{"formula": "ordered AlAs0.25P0.75", "sg": "No. 221", "xc": "GFN1-xTB (tight binding)", "mean atomic volume [Å³ per atom]": 17}
{"formula": "Hg2MgZnSe4", "sg": "I-4", "xc": "HSE12s", "mean atomic volume [Å³ per atom]": 27}
{"formula": "coesite (O2Si)", "observed": "volume = 11.38 Å³/atom (diffraction)", "xc": "rigid-ion Morse (force field)", "mean atomic volume [Å³ per atom]": 12}
{"formula": "RhSb", "sg": "No. 62", "observed": "volume = 18.23 Å³/atom (diffraction)", "xc": "r2SCAN meta-GGA", "mean atomic volume [Å³ per atom]": 19}
{"formula": "AgBaO2", "sg": "No. 65", "xc": "DFT (PBEsol)", "remark": "doubtful: it relaxed to a cell whose proportions differ from the given one's by over 8%", "mean atomic volume [Å³ per atom]": 16}
{"formula": "MnFeCu2Te4", "sg": "P-42m", "xc": "r2SCAN meta-GGA", "remark": "not the ground state; doubtful", "mean atomic volume [Å³ per atom]": 25}
{"formula": "Pd8Al", "sg": "I4/mmm", "xc": "r2SCAN meta-GGA", "mean atomic volume [Å³ per atom]": 15}
{"formula": "beta-MoNi4", "observed": "volume = 11.66 Å³/atom (diffraction)", "xc": "MACE-MPA-0 (machine-learned potential)", "mean atomic volume [Å³ per atom]": 12}
{"formula": "Al6Co3Cu2Ni", "sg": "No. 6", "xc": "MACE-MPA-0 (machine-learned potential)", "mean atomic volume [Å³ per atom]": 12}
{"formula": "Al2Ga2Pd2Sc3", "sg": "No. 6", "xc": "HSE06 hybrid DFT", "mean atomic volume [Å³ per atom]": 18}
{"formula": "AgBiPd6", "sg": "No. 123", "xc": "DFT (PBEsol)", "mean atomic volume [Å³ per atom]": 16}
{"formula": "BrHNa2O", "sg": "No. 11", "xc": "MACE-MPA-0+D3(BJ) (machine-learned potential)", "mean atomic volume [Å³ per atom]": 16}